In₄P₃As (space group Cm, monoclinic), +0.5% (001) biaxial strain by rSCAN => m_h* (harmonic average over directions) 0.163 m_e, elastic strain energy 0.441 meV atom⁻¹, mean in-plane stress σ_∥ (positive = tensile) 0.590 GPa
MoWSe₂Te₂ (space group P3m1, trigonal), (0001) plane strained biaxially by +2.25%, remaining dimensions unchanged by GW (G0W0 from PBEsol) => calculated bandgap energy 0.92 eV
Zn₃HgS₂Se₂ (space group P3m1, trigonal) by DFT (PBEsol) => min. optical phonon freq. at Γ (imag. as negative) 30.18 cm^-1
gray As (space group R-3m), +1.2% uniaxial strain along [1-100] by PBE+D4 (remark: without LO-TO splitting) => highest-frequency Γ mode without LO–TO splitting 235 cm^-1; vs experiment: unstrained As (R-3m): highest zone-centre phonon 257 cm⁻¹ (A1g mode, crystalline As, Raman spectroscopy)
Nb₂TaHfN₄ (space group P3m1, trigonal) by LAK => near-Fermi-level density of states (DOS, window half-width ≈ 0.2 eV) 0.241 states/eV per atom
stishovite (silica) (space group P4₂/mnm, tetragonal), at 2 GPa by DFT (PBEsol) => min. optical phonon freq. at Γ (imag. as negative) 214.0 cm^-1, average ε_∞ 3.457; vs experiment: SiO2 (amorphous) at ambient pressure: electronic permittivity 2.098 (extrapolated from visible refractive index, refractive index dispersion)
tausonite (STO), +3% strain along the [001] axis, no transverse cell relaxation by r2SCAN+D3(BJ) (remark: without LO-TO splitting) => highest-frequency Γ mode without LO–TO splitting 526 cm^-1; vs experiment: unstrained SrTiO3 (cubic perovskite, Pm-3m): highest zone-centre phonon 546 cm⁻¹ (earlier experimental reports)
TiHfS₄ (space group P3̄m1, trigonal), uniaxial [0001] strain of -1.2% by r2SCAN+rVV10 => elastic strain energy 0.547 meV atom⁻¹, uniaxial stress σ (positive in tension) -0.521 GPa
ZrSSe, atomically thin sheet by HSE06 hybrid DFT => calculated bandgap energy 1.46 eV
Ni₂IrRuSi₈ (space group P4/mmm, tetragonal) by BLYP (remark: doubtful: it includes the strain energy of another functional's geometry) => enthalpy of formation -0.19 eV atom⁻¹
rock-salt AlAs (space group Fm-3m) by GFN1-xTB (tight binding) => ΔE relative to the ZB phase -87.88 meV atom⁻¹
V₃CdMgO₈ (space group P6₃mc, hexagonal) by PBE+U => net magnetic moment μ 0.23 Bohr magnetons per atom
MoWS₄ (space group Pm, monoclinic) by optB88-vdW => calculated bandgap energy 0.94 eV; vs experiment: MoWS4 (alloy, P63/mmc): band gap 1.4 eV (photoluminescence at ambient conditions)
Tb3Co11B4 (space group P6/mmm) by DFT (PBE) => a 5.038 angstrom, c-axis lattice parameter 9.725 angstrom; vs experiment: a = 5.062 Å (Ce3Co11B4 type, 298 K)
SrFeB3O7 (space group Cmme) by r2SCAN meta-GGA => net magnetic moment μ 0.00 Bohr magnetons per atom
SnGe₃ (space group P4̄m2, tetragonal) by DFT-LDA (remark: without LO-TO splitting) => highest-frequency Γ mode without LO–TO splitting 263 cm^-1
beta-molybdenum disilicide (space group P6₂22, hexagonal) by PET-OMat-S+D3(BJ) (machine-learned potential) => mean atomic volume 13.1 Å3/atom; vs experiment: MoSi2 (I4/mmm): volume 13.42 Å³/atom (diffraction)
rock salt zirconium carbide (space group Fm3̄m, cubic) by DFT (PBE) => elastic stiffness coefficient c44 152.4 GPa, Poisson's ratio ν_H in the Hill approximation 0.207, isotropic aggregate V_P 8.186 km/s, v_t (polycrystal) 4.976 km/s, Debye temperature from elastic constants 695.0 K; vs experiment: C44 159 GPa (rock salt, single crystal), Poisson's ratio 0.19 (298 K), longitudinal speed of sound 8.24 km/s (298 K), Debye temperature 587 K (diffraction)
BiKO₂ (space group C2/c, monoclinic) by DFT (PBE) => mean atomic volume 20.3 Å3/atom; vs experiment: volume 18.92 Å³/atom (diffraction)
NiCdO₂ (space group R3̄m, rhombohedral) by LDA (VWN) (remark: doubtful) => near-Fermi-level density of states (DOS, window half-width ≈ 0.2 eV) 0.192 states/eV per atom, spin polarization near the Fermi level 24.12 %
PbCdCs₂I₆ (space group Fm3̄m, cubic) by HSE06 hybrid DFT => calculated direct band gap 2.565 eV
Mn6Rh7Ga16 (space group Fm-3m) by DFT (PBE) => a 12.15 angstrom
hcp lithium metal (space group P6₃/mmc, hexagonal), uniaxial [112̄0] strain of -2% by PET-MAD-S 1.6 (machine-learned potential) (remark: without LO-TO splitting) => highest-frequency Γ mode without LO–TO splitting 308 cm^-1
TiPbN₂ (space group R3̄m, rhombohedral), at 8 GPa by LAK => near-Fermi-level density of states (DOS, window half-width ≈ 0.2 eV) 0.104 states/eV per atom
nickel(II) oxide (space group P4₂/mmc, tetragonal), uniaxial [100] strain of -2% by DFT (PBE) => elastic strain energy 2.791 meV atom⁻¹, uniaxial stress σ (positive in tension) -4.449 GPa
AgPO₂H₂ (space group C2/m, monoclinic) by PBE+D3(BJ) => calculated direct band gap 2.638 eV
Nb₂Ti₂ZrN₅ (space group R3m, rhombohedral), uniaxial [0001] strain of -3.6% by r2SCAN meta-GGA => mean atomic volume 10.4 Å3/atom
glaserite-type NaK₃Se₂O₈ (space group P3̄m1, trigonal), uniaxial [11̄00] strain of +1.5% by MACE-MPA-0 (machine-learned potential) => mean atomic volume 17.0 Å3/atom; vs experiment: unstrained NaK3Se2O8 (P-3m1): volume 16.29 Å³/atom (diffraction)
HfSiC₂ (space group R3m, rhombohedral) by DFT (PBE) (remark: doubtful) => effective mass of electrons 0.48 m_e
indium(III) oxide (space group P3₁21, trigonal), +1% (112̄0) biaxial strain by r2SCAN+rVV10 (remark: doubtful) => m_h* (harmonic average over directions) 2.010 m_e
Ni₃PdSi₄ (space group R3, rhombohedral) by DFT (PBE) => near-Fermi-level density of states (DOS, window half-width ≈ 0.2 eV) 0.359 states/eV per atom
Al₆AsP₂Sb₃ (space group Cm, monoclinic) by HSE06@PBE => calculated bandgap energy 0.98 eV